Benchmark for C8H8Br2CoN2S2 (C2/c)

### Volume
| source | value | notes |
|---|---|---|
| expt. | 13.54 Å³/atom | 293 K, diffraction |
| r2SCAN+rVV10 | 12.88 Å³/atom | calculated |